Computed values

Zr$_2$AlIn [Pmmm, #47] by HISS -> calculated E$_g$ 0.00 eV
In$_3$Sn$_2$ [P$\bar{3}$m1, #164] by hybrid DFT (HSE06) -> calculated E$_g$ 0.00 eV
ScGaAl$_2$N$_4$ [Pmm2, #25], biaxially strained by +2% in the (001) plane by hybrid DFT (HSE06) -> calculated E$_g$ 3.84 eV
Mg3Zn2STe4 [Cm] by GW (G₀W₀@r2SCAN) -> calculated E$_g$ 3.10 eV
TiGa$_2$ [Cmmm, #65] by DFT (r2SCAN) -> calculated E$_g$ 0.00 eV
NaFeS$_3$ [R$\bar{3}$, #148], +2% biaxial strain parallel to (0001), zero out-of-plane strain by vdW-DF-cx+U -> calculated E$_g$ 0.00 eV
GaAl$_3$N$_4$ [P$\bar{4}$3m, #215], under 5 GPa pressure by DFT (PBEsol) -> calculated E$_g$ 3.32 eV; vs experiment: GaAl3N4 (alloy, P63mc): band gap 5.2 eV (film, doped, 295 K, photoluminescence)
CaHgO$_2$ [R$\bar{3}$m, #166] by hybrid DFT (HSE06) -> calculated E$_g$ 3.88 eV
Mg2AsP7 [P1] by TM -> calculated E$_g$ 0.42 eV
Pd$_2$CuZn$_6$ [P$\bar{6}$2m, #189] by HSEsol+SOC -> calculated E$_g$ 0.00 eV
TiRh$_3$ [Pm$\bar{3}$m, #221], +1.5% uniaxial deformation along [111] by HSE03 -> calculated E$_g$ 0.00 eV; vs experiment: unstrained TiRh3 (Pm-3m): band gap 0 eV (a metal, no gap)
AlTaO$_4$ [C2/c, #15] by DFT (PBEsol) -> calculated E$_g$ 3.30 eV
GeO2 [I4/m] by hybrid DFT (HSE06) -> calculated E$_g$ 5.05 eV; vs experiment: GeO2 (rutile, P42/mnm): band gap 4.68 eV
Li$_4$ZnN$_2$ [R$\bar{3}$m, #166] by r2SCAN50 -> calculated E$_g$ 4.65 eV
IO$_2$F [Cc, #9], +3% biaxial strain parallel to (010), zero out-of-plane strain by GW (G₀W₀@r2SCAN) -> calculated E$_g$ 4.06 eV
TiVGe [P4/nmm, #129] by hybrid DFT (HSE06) -> calculated E$_g$ 0.00 eV
HfNiC [P$\bar{6}$2m, #189] by hybrid DFT (HSE06) -> calculated E$_g$ 0.00 eV
Sr2LiSi [Amm2] by hybrid DFT (HSE06) -> calculated E$_g$ 0.00 eV
trigonal RbK3SeSO6 [P3m1] by PBE0-1/3 -> calculated E$_g$ 7.23 eV
D019 La$_3$Al by hybrid DFT (HSE06) -> calculated E$_g$ 0.00 eV; vs experiment: band gap 0 eV (a metal, no gap)
tetragonal Zn2AsBr [I-42d] by hybrid DFT (HSE06) -> calculated E$_g$ 2.16 eV
TiAg$_2$Au [I4/mmm, #139] by optB88-vdW -> calculated E$_g$ 0.00 eV
Rb2Ag2TiSe4 [C222] by hybrid DFT (HSE06) -> calculated E$_g$ 2.16 eV
AgCuFe$_2$O$_4$ [P$\bar{6}$m2, #187] by SCAN+rVV10 -> calculated E$_g$ 0.00 eV